Simulation summary

| formula | symmetry | functional | volume per atom [Å^3/atom] | expt. |
|---|---|---|---|---|
| ZnGa2HfS6 | C2/c | r2SCAN+rVV10 | 20.4 | - |
| Sr3RhO5 | P4/mbm, tetragonal | r²SCAN | 14.6 | - |
| LiBiO2 | Fdd2, orthorhombic | optB86b-vdW | 13.6 | LiBiO2 (Ibam): volume 14.51 Å³/atom (diffraction) |
| GeTe2 | I-42d | r2SCAN+rVV10 | 33.8 | - |